Q: What does r2SCAN-L give for MoAu2 (Immm)?
A: The heat of formation is 0.38 eV/atom.

Task: estimate the r2SCAN result for Na2ZnGeTe4 (I-4).
Answer: directionally averaged hole effective mass (harmonic mean) 0.430 m0

In the lab, ZrS3 (P21/m) shows a band gap of 2.0 eV (roughly, at an unstated temperature).
Q: What does GFN1-xTB (tight binding) give for zirconium trisulfide (ZrS3) (Cmcm) (remark: doubtful: it relaxed to a cell whose proportions differ from the given one's by over 8%)?
A: The calculated E_g is 0.91 eV.

Q: What does PBEsol give for Cd4ZnSTe4 (Cm)?
A: The effective mass of electrons is 0.06 m0.

Q: What does SevenNet-0 (machine-learned potential) give for NbAg8 (I4/mmm)?
A: The lowest optical phonon frequency at Γ (imaginary shown as negative) is 76.44 cm⁻¹.

Q: What does PBEsol give for ordered CuS0.8Te0.2 (I-4)?
A: The density of states within about 0.2 eV of the Fermi energy is 0.759 states/eV per atom.

Q: What does r2SCAN give for Zn2Ge2PAs3 (P1) (under uniaxial strain of +2% in the [100] direction)?
A: The longest As bond length in the first coordination shell is 2.540 Å and the average Poisson strain is -0.439 %.

Task: estimate the BLYP result for Pt4CoAl5 (P4/mmm).
Answer: density of states within about 0.2 eV of the Fermi energy 0.369 states/eV per atom, spin polarization around the Fermi energy 1.17 % and maximum atom-resolved spin moment 0.691 μ_B

Task: estimate the ωB97X result for LaYLu2O6 (P4/mmm).
Answer: calculated minimum vertical band gap 7.799 eV

Q: What does vdW-DF2 give for Mg2Ta2O7 (Fd-3m) (remark: without LO-TO splitting)?
A: The highest Γ-point phonon frequency is 896 cm⁻¹.

Q: What does r2SCAN give for Rh2RuAl4 (R3m)?
A: The heat of formation is -0.39 eV/atom.

Task: estimate the HSE06 result for Hf3CoNi2Si3 (P3m1) (remark: doubtful: it includes the strain energy of another functional's geometry).
Answer: heat of formation -0.43 eV/atom

Task: estimate the optB88-vdW result for MgIr2Sn2 (Pmmn).
Answer: density of states within about 0.2 eV of the Fermi energy 0.447 states/eV per atom

Task: estimate the r2SCAN result for SrVSbO6 (P-1) (P-1 ordered phase, 67% dissimilar pairs) (remark: doubtful: two programs disagree under PBEsol).
Answer: k at 193 nm 1.075

Q: What does EAM (force field) give for CoPdNi (Imm2) (+1.6% isotropic strain within the (001) plane)?
A: The average volume per atom is 12.7 Å³ per atom.

Task: estimate the r2SCAN result for VPtGa (Cmcm) (under uniaxial strain of -1.5% in the [010] direction).
Answer: total magnetic moment per atom 0.00 μB per atom